Calculated properties

compound  symmetry  system  method  result  expt.
Mg3ZnO4  C2/m  C2/m order with 42% unlike pairs  RPBE  calculated electronic band gap 2.95 eV  -
zinc-blende AgBr  -  -  DFT (LDA)  V/N 27.9 Å³ per atom  AgBr (Fm-3m): volume = 24.04 Å³/atom (diffraction)